First-principles data

DFT (r2SCAN) predicts that Al$_4$BSb$_5$ (I-4m2, no. 119) has an effective mass of electrons of 0.16 mₑ.
DFT (PBEsol) gives Ag$_2$Si$_3$ (P-3m1, no. 164) a density of states N(E) averaged over approximately E$_F$ ± 0.2 eV of 0.303 states/eV per atom.
PET-OMat-S (machine-learned potential) gives Sr$_2$Au$_{10}$AlGa (P-4m2, no. 115) (-1% uniaxial strain along [001]) an elastic strain energy of 0.727 meV per atom and a tension-positive uniaxial stress of -1.154 GPa.
DFT (r2SCAN) predicts that cubic SrNbO$_3$ has a cell volume per atom of 13.2 Å3/atom. Measurements on SrNbO3 (Pnma) find a volume of 13.07 Å³/atom (diffraction).